formula & space group & case & observed & theory & remark & result \\
\hline
fcc aluminium & - & - & bulk modulus = 75 GPa (293 K) & EAM (force field) & - & incompressibility 75 GPa \\
cubic Mo4GaSe8 & - & - & - & PBE & doubtful & mean density of states in a window of roughly ±0.4 eV centred on EF 0.378 states/eV per atom; spin polarisation in the vicinity of the Fermi level -20.03 % \\
NaLiAl2O4 & No. 12 & - & - & SevenNet-l3i5 (machine-learned potential) & - & lowest zone-center optical phonon frequency (negative if imaginary) 184.3 cm^-1 \\
Cd3Pr & No. 225 & - & - & SCAN & not the ground state & net spin moment 0.61 μB/atom \\
cubic trilithium antimonide (110) & - & 4.6 Å slab & Li3Sb (α, Na3As type, P63/mmc): ionisation energy = 3.9 eV (photoemissive threshold) & PBEsol & - & valence band maximum below the vacuum level 3.53 eV \\
1T-hafnium(IV) sulfide & No. 164 & - & - & rev-vdW-DF2 & - & theoretical lowest direct bandgap 1.853 eV \\
In3Al5Sb8 & No. 6 & neutral V_In (site 3 of 3), cell size N_atoms = 32 & - & PBEsol & - & average outward movement of the atoms coordinating the defect site -0.437 Å; max. displacement of host atoms 0.511 Å \\
WMoTe4 & No. 31 & ultrathin sheet, 2 layers thick & - & LDA & - & E_vac − EF 4.78 eV \\
Sc3InN4 & No. 69 & - & - & PBE & - & cell parameter a 6.428 Å; lattice parameter b 9.161 Å; c 12.90 Å \\
SiGe3As4O2 & P1 & - & - & MACE-MPA-0 (machine-learned potential) & - & heat of formation -0.51 eV/atom \\
WMoSeTe3 & No. 11 & - & - & rev-vdW-DF2 & - & V/N 24.3 A^3/atom \\
In3GaSbN3 & No. 6 & - & - & PET-OMat-S (machine-learned potential) & - & incompressibility 73 GPa \\
Sr2GaSbO6 & P4/mbm & neutral O vacancy (next to 1 Ga and 1 Sb), 40-atom cell & undoped Sr2GaSbO6 (B-site ordered tetragonal double perovskite, I4/m): band gap = 3.83 eV (powder, 300 K, diffuse reflectance) & PBE & doubtful & theoretical max. energy gap near EF 1.615 eV \\
zinc-blende InP & F-43m & neutral F interstitial, 32-atom cell & - & PBE & - & max. displacement of host atoms 0.133 Å \\
hcp Ag & P63/mmc & (0001) surface, 21.1 Å film & Ag (phase not stated): mean surface energy = 1.12 J/m² (at melting point) & LDA & doubtful: it includes the strain energy of another functional's geometry & surface energy per unit area 1.16 J m-2 \\
CoAuSi2 & Pmn21 & (100) surface, 5.2 Å film & - & r2SCAN & - & E_vac − EF 4.68 eV \\
Ga5AlP3As3 & No. 6 & - & - & PBEsol & - & incompressibility 77 GPa \\
wurtzite indium monoantimonide (11-20) & - & 6.8 Å slab & bulk InSb (F-43m): band gap = 0.16 eV & LDA & - & theoretical lowest direct bandgap 0.980 eV \\
Mn2CdSi & P4/mmm & (110) surface, 5.8 Å film & - & PBEsol & - & mean nearest-neighbor separation 2.506 Å; height difference between the highest and lowest nuclei in the film 4.211 Å; shortest interatomic distance 2.361 Å \\
MnCoB2 & No. 119 & - & - & PBEsol & - & mean density of states in a window of roughly ±0.4 eV centred on EF 0.626 states/eV per atom; spin polarisation in the vicinity of the Fermi level 24.42 %; highest spin magnetic moment among all atomic sites 1.433 μ_B \\
Pb2TeS & R-3m & Se substituting for S, under -1.5% of biaxial strain in the (0001) plane ({111} on the underlying cubic axes), 25% Se & - & HSE06@PBE & - & theoretical max. energy gap near EF 0.631 eV; theoretical energy separation between the highest filled and lowest empty states 0.631 eV \\
VSnS3Se & Cm & - & - & PBE+D3(BJ) & - & average layer spacing d_avg 5.604 Å \\
SnSi3Ge4 & No. 38 & (010) biaxial strain ε = -2.4% (a {110} plane of the underlying cubic structure) & - & PBE & - & theoretical energy separation between the highest filled and lowest empty states 0.000 eV \\
β-lutetium disilicate & - & - & optical gap = 7.15 eV (10 K, exciton peak in synchrotron VUV luminescence excitation) & HSE06 & - & theoretical bandgap energy 6.40 eV \\